formula; space group; case; theory; result; lab value
ZnV2O6 (zinc vanadium oxide); P-3, No. 147; -; r2SCAN+U; V/N 10 Å3/atom; ZnV2O6 (C2): volume 11.07 Å³/atom (diffraction)
MoFe3Al6Si2 (molybdenum iron aluminum silicide); R-3m, No. 166; -; r2SCAN; bulk modulus B0 128 GPa; -
TaV2In; P42/mmc; -; r2SCAN; net magnetic moment μ 0.0 Bohr magnetons per atom; -
TlIn3S5 (thallium indium sulfide); C2/m, No. 12; -; r2SCAN; net magnetic moment μ 0.0 Bohr magnetons per atom; -
NaFeCr4S8 (sodium iron chromium sulfide); Cm, No. 8; start: HSE06; spin-polarised G0W0@HSE06; onset of empty d states above EC in HSE06-based G0W0 0.00 eV; -
Li6ZnV3O3H6F23; R3, No. 146; -; HSE06; formation energy per atom -2.5 eV/atom; -
BaYO(BO3); P-62m; -; r2SCAN; V/N 15 Å3/atom; -
cubic HgF2; -; -; r2SCAN; bulk modulus B0 105 GPa; bulk modulus 94.4 GPa (powder, high-pressure X-ray diffraction)
CuSbSe; Pmn21; -; r2SCAN; formation energy per atom -0.1 eV/atom; -
Re5Os4B (rhenium osmium boride); P6_3/mmc, No. 194; -; r2SCAN; formation energy per atom -0.1 eV/atom; -
NdNi2SbO6; P6_3/m, No. 176; -; r2SCAN+U+rVV10; "mass per unit volume 6.77 g/cm³; energy relative to the most stable decomposition products 54 meV atom⁻¹"; -
tavorite LiV(PO4)F; -; -; r2SCAN+U; V/N 11 Å3/atom; -